Calculated properties

Calculations on K2Au2SnS4 (P-1) (on the r2SCAN+rVV10 structure) with evGW0 yield a calculated smallest valence-to-conduction band separation at the same k-point of 3.68 eV. With HSE06 hybrid DFT, we obtain for Mg$_{3}$Al$_{2}$Si$_{3}$O$_{12}$ garnet a calculated smallest valence-to-conduction band separation at the same k-point of 7.12 eV. When it is measured, the band gap is 8.7 eV (pyrope, 300 K, normal-incidence specular reflectance). Calculations on chalcopyrite zinc germanium diarsenide (I$\bar{4}$2d) with PBE0 yield a calculated smallest valence-to-conduction band separation at the same k-point of 1.57 eV. In the lab, ZnGeAs2 (I-42d) shows a band gap of 1.15 eV (chalcopyrite, at Γ). With rev-vdW-DF2, we obtain for alpha-sodium vanadium trioxide a calculated smallest valence-to-conduction band separation at the same k-point of 3.20 eV. Experiment gives it a band gap of 3.1 eV (powder, 295 K, diffuse reflectance).